Ti$_{5}$CuNi$_{2}$ (space group P4/mmm)
functional: MACE-MPA-0 (machine-learned potential)
isotropic shear modulus μ (Hill approximation): 37.09 GPa
Hill-averaged Young's modulus: 101.4 GPa
highest zone-center phonon frequency of the computed cell: 252.7 cm⁻¹
energy relative to the ordered I4/mmm structure: 4.489 meV atom⁻¹
Poisson's ratio ν$_{H}$ in the Hill approximation: 0.367
longitudinal sound speed in the polycrystalline material: 5.403 km s⁻¹

Bi$_{3}$MnFeSb$_{3}$O$_{14}$ (space group R-3m)
functional: PET-OMat-S (machine-learned potential)
remark: not the ground state
isotropic shear modulus μ (Hill approximation): 71.82 GPa
Hill-averaged Young's modulus: 184.7 GPa
elastic constant C$_{11}$: 238.6 GPa
elastic constant C$_{12}$: 93.16 GPa
elastic constant C$_{13}$: 103.6 GPa
elastic constant C$_{33}$: 217.8 GPa

HgZn$_{3}$Se$_{3}$Te (space group R3m)
functional: Stillinger-Weber (force field)
isotropic shear modulus μ (Hill approximation): 25.69 GPa
Hill-averaged Young's modulus: 68.19 GPa
elastic constant C$_{11}$: 117.4 GPa
elastic constant C$_{12}$: 54.69 GPa
elastic constant C$_{13}$: 41.05 GPa
elastic constant C$_{33}$: 91.21 GPa

Sr8RuRhO12 (space group R-3)
functional: MACE-MPA-0 (machine-learned potential)
isotropic shear modulus μ (Hill approximation): 44.83 GPa
Hill-averaged Young's modulus: 115.8 GPa
elastic constant C$_{11}$: 144.8 GPa
elastic constant C$_{12}$: 65.83 GPa
elastic constant C$_{13}$: 57.07 GPa
elastic constant C$_{33}$: 189.7 GPa

Ca$_{2}$ZnO$_{3}$ (space group Immm)
functional: r²SCAN
isotropic shear modulus μ (Hill approximation): 38.61 GPa
Hill-averaged Young's modulus: 105.6 GPa
Poisson's ratio ν$_{H}$ in the Hill approximation: 0.367
longitudinal sound speed in the polycrystalline material: 6.508 km s⁻¹
transverse wave speed c$_{T}$ in a polycrystalline solid: 2.985 km s⁻¹

Ti$_{2}$FeCu$_{9}$ (space group P4/mmm)
functional: EAM (force field)
isotropic shear modulus μ (Hill approximation): 18.80 GPa
Hill-averaged Young's modulus: 50.97 GPa
elastic constant C$_{11}$: 86.29 GPa
elastic constant C$_{12}$: 59.92 GPa
elastic constant C$_{13}$: 85.46 GPa
elastic constant C$_{33}$: 101.9 GPa

Ta3TiC2Pb2 (space group P3m1), on the lattice of Ta3TiC2Ge2
functional: PET-OMat-S (machine-learned potential)
isotropic shear modulus μ (Hill approximation): 124.5 GPa
Hill-averaged Young's modulus: 327.0 GPa
elastic constant C$_{11}$: 396.1 GPa
elastic constant C$_{12}$: 197.6 GPa
elastic constant C$_{13}$: 251.4 GPa
elastic constant C$_{33}$: 465.4 GPa

B1 ZrN
functional: CHGNet 0.3.0 (machine-learned potential)
isotropic shear modulus μ (Hill approximation): 48.02 GPa
Hill-averaged Young's modulus: 134.3 GPa
elastic constant C$_{11}$: 289.9 GPa
elastic constant C$_{12}$: 185.1 GPa
elastic constant C$_{44}$: 45.30 GPa
Poisson's ratio ν$_{H}$ in the Hill approximation: 0.398
experiment: shear modulus 160 GPa, Young's modulus 510 GPa (fcc), C11 471 GPa (295 K, neutron scattering), C12 88 GPa (rock salt), C44 138 GPa (295 K, neutron scattering), Poisson's ratio 0.22 (sound velocity)

ScSiTe$_{3}$ (space group P-31m)
functional: LDA
isotropic shear modulus μ (Hill approximation): 18.77 GPa
Hill-averaged Young's modulus: 46.42 GPa
elastic constant C$_{11}$: 84.66 GPa
elastic constant C$_{12}$: 20.14 GPa
elastic constant C$_{13}$: 12.77 GPa

Al$_{7}$N$_{2}$P$_{5}$ (space group I-4m2)
functional: PET-OMat-S (machine-learned potential)
isotropic shear modulus μ (Hill approximation): 56.43 GPa
Hill-averaged Young's modulus: 142.5 GPa
elastic constant C$_{11}$: 191.7 GPa
elastic constant C$_{12}$: 45.20 GPa
elastic constant C$_{13}$: 74.83 GPa
elastic constant C$_{33}$: 133.5 GPa

LaTlSeTe (space group P-6m2), on the lattice of YTlSeTe
functional: PBEsol
isotropic shear modulus μ (Hill approximation): 22.05 GPa
Hill-averaged Young's modulus: 58.09 GPa
elastic constant C$_{11}$: 69.92 GPa
elastic constant C$_{12}$: 38.62 GPa
elastic constant C$_{13}$: 43.96 GPa

Ta$_{4}$OsFe$_{3}$ (space group P4/mmm)
functional: PET-OMat-S (machine-learned potential)
isotropic shear modulus μ (Hill approximation): 71.78 GPa
Hill-averaged Young's modulus: 194.6 GPa
elastic constant C$_{11}$: 326.2 GPa
elastic constant C$_{12}$: 159.6 GPa
elastic constant C$_{13}$: 186.8 GPa
elastic constant C$_{33}$: 304.8 GPa